Calculated properties

At the r²SCAN level, HfZr₂N₃ [P3̄m1] (uniaxial strain ε = +1% along [112̄0]) shows a volume of 12.0 A^3/atom.

At the GGA-PBE level, LiLaPbP₂ [Pmmm] shows an E_form of -0.72 eV/atom.

In experiments on InP (F-43m), the density is 4.79 g/cm³ (theoretical density). In experiments on InP (P63mc), a = 4.142, c = 6.801 Å (nanostructure, X-ray diffraction). According to GGA-PBE, wurtzite indium phosphide [P6₃mc] has a density of 4.573 g cm⁻³, a mean distance to the closest neighbouring atom of 2.579 angstrom, a unit-cell edge length a of 4.208 angstrom, a lattice parameter c of 6.904 angstrom and an average of the 4 shortest interatomic distances from the In site of 2.581 angstrom.

According to GGA-PBEsol, Au₄NF [P4̄3m] (remark: doubtful) has a volume of 18.5 A^3/atom.

According to LDA, Hf₃ZrSe₈ [P2/m] (+1.5% (100) biaxial strain, out-of-plane dimension fixed) has a calculated band gap of 0.23 eV.

Measurements on unstrained PbTiO3 (tetragonal perovskite, P4mm) find a highest zone-centre phonon of 626.8 cm⁻¹ (ceramic, 300 K, unpolarised Raman). At the LDA level, PTO (PbTiO₃) [Pm3̄m] (using the PbSnO₃ cell parameters) (remark: without LO-TO splitting) shows a highest Γ-point phonon frequency of 410 1/cm.

According to GFN1-xTB (tight binding), GeSi₇ [P4̄3m] (-2.25% equibiaxial strain in (001)) has a lowest Γ-point phonon frequency excluding acoustic modes (imaginary reported as negative) of 92.35 1/cm.

According to r²SCAN, Cs₂AuTlI₆ [P4/mmm] (2 GPa) has a unit-cell edge length a of 5.884 angstrom, a lattice parameter c of 11.56 angstrom, a density of 5.925 g cm⁻³, a mean distance to the closest neighbouring atom of 3.105 angstrom, a minimum first-shell coordination distance d_min of Au of 2.750 angstrom and a longest center-to-vertex distance in the Au coordination polyhedron of 2.750 angstrom.

According to r²SCAN+D3(BJ), YNbSe₂Te₂ [P6̄m2] (8 GPa) has a volume of 23.7 A^3/atom.

At the PBE+D3(BJ) level, HfSSe [P2₁/m] (+1.6% axial strain along [001] at fixed cross-section) shows a lowest Γ-point phonon frequency excluding acoustic modes (imaginary reported as negative) of 56.39 1/cm.

At the LDA level, vanadium monoboride (VB) [Fm3̄m] shows a total DOS at the Fermi energy of 0.264 states/eV per atom and a Fermi velocity averaged over the Fermi surface of 4.369 10⁵ m/s.

At the PW91 level, TaTiN2 [P-6] shows a calculated band gap of 0.00 eV.